RuCo4Ir3 (Cm, no. 8) / PET-OMat-S (machine-learned potential) (remark: without LO-TO splitting) / highest optical phonon frequency at Γ 241 cm-1
Ruddlesden-Popper Sr2TiO4 (I4/mmm), +0.5% biaxial strain in the (001) plane / DFT-PBEsol (remark: without LO-TO splitting) / highest optical phonon frequency at Γ 561 cm-1; vs measured: unstrained Sr2TiO4 (I4/mmm): highest zone-centre phonon 578 cm⁻¹ (powder, Raman)
Pb4CdSe5 (I4/mmm, no. 139) / DFT-PBEsol (remark: without LO-TO splitting) / highest optical phonon frequency at Γ 169 cm-1
Hf4Mo (C2/m) / PET-OMAD-S (machine-learned potential) (remark: without LO-TO splitting) / highest optical phonon frequency at Γ 188 cm-1
AuZrSc4 (P4/mmm, no. 123) / DFT-HSE06 (remark: without LO-TO splitting) / highest optical phonon frequency at Γ 199 cm-1
IrCu (Pm-3m) / DFT-PBEsol (remark: without LO-TO splitting) / highest optical phonon frequency at Γ 252 cm-1
CoCrTa2 (P4/mmm, no. 123) / PET-OMat-S (machine-learned potential) (remark: without LO-TO splitting) / highest optical phonon frequency at Γ 271 cm-1
NbAg5 (P4/mmm) / MACE-MPA-0 (machine-learned potential) (remark: without LO-TO splitting) / highest optical phonon frequency at Γ 157 cm-1
Mn2MgSSe2 (Imm2, no. 44) / DFT-PBEsol (remark: not the ground state; without LO-TO splitting) / highest optical phonon frequency at Γ 323 cm-1
PtNi4Co3 (P2/m, no. 10) / PET-OMat-S (machine-learned potential) (remark: without LO-TO splitting) / highest optical phonon frequency at Γ 261 cm-1
NaSbTe2 (R3m, no. 160) / DFT-PBEsol (remark: without LO-TO splitting) / highest optical phonon frequency at Γ 168 cm-1
MoMgCa2O6 (C2/m, no. 12) / PET-OMat-S (machine-learned potential) (remark: without LO-TO splitting) / highest optical phonon frequency at Γ 768 cm-1
CTe2 (P42/mnm, no. 136) / r²SCAN+D3(BJ) (remark: without LO-TO splitting) / highest optical phonon frequency at Γ 1123 cm-1
GaNi2Ti (P4/mmm, no. 123) / DFT-PBEsol (remark: without LO-TO splitting) / highest optical phonon frequency at Γ 304 cm-1
MoFeMn8Ti10 (I4/mmm, no. 139) / MACE-MPA-0 (machine-learned potential) (remark: without LO-TO splitting) / highest optical phonon frequency at Γ 270 cm-1
SrGeN2O8 (C2/m, no. 12) / DFT-PBEsol (remark: without LO-TO splitting) / highest optical phonon frequency at Γ 1118 cm-1